tetragonal hafnium oxide (P42/nmc), biaxially strained by -3.6% in the (001) plane | DFT (PBEsol) | avg. in-plane stress (+ = tension): -24.46 GPa
orthorhombic ScNbMo2Fe2 (Imm2), +0.5% strain applied along the [010] axis | DFT (PBEsol) | density of states N(E) averaged over approximately EF ± 0.2 eV: 1.056 states/eV per atom | elastic strain energy: 0.191 meV/atom | stress along the uniaxial loading direction (positive for tension): 1.224 GPa
rhombohedral K4PtNi (R-3m), +2% strain applied along the [1-100] axis | DFT (PBEsol) | magnetization M: 0.00 μB/atom
tetragonal ordered LiCl0.8Br0.2 (I4/mmm), pressurized to 4 GPa | PET-OMAD-S (machine-learned potential) (remark: without LO-TO splitting) | maximum zone-center phonon frequency (no LO-TO splitting): 407 cm^-1 [experimental value: LiCl0.8Br0.2 (alloy, Fm-3m): highest zone-centre phonon = 189 cm⁻¹ (film, 295 K, far-infrared transmission minimum)]
BaFe2TiO6 (R3) | SevenNet-0 (machine-learned potential) | volume: 12.3 Å³ per atom
CsTlCl3 (Fm-3m) | PET-OMat-S (machine-learned potential) | volume: 36.3 Å³ per atom
orthorhombic LiZnF3 (Cmcm), pressurized to 16 GPa | DFT (PBE) | maximum first-shell F–neighbour separation r_max: 2.009 Å | volume change: -15.88 %
hexagonal MoSSe (P-6m2), biaxially strained by +1.2% in the (0001) plane | PBE+D3(BJ) | lattice parameter a: 3.248 Å | c lattice constant: 12.33 Å | ρ: 6.102 g/cm3 | mean distance to the closest neighbouring atom: 2.472 Å | shortest bond length from Mo to its first coordination sphere: 2.423 Å | maximum first-shell Mo–neighbour separation r_max: 2.520 Å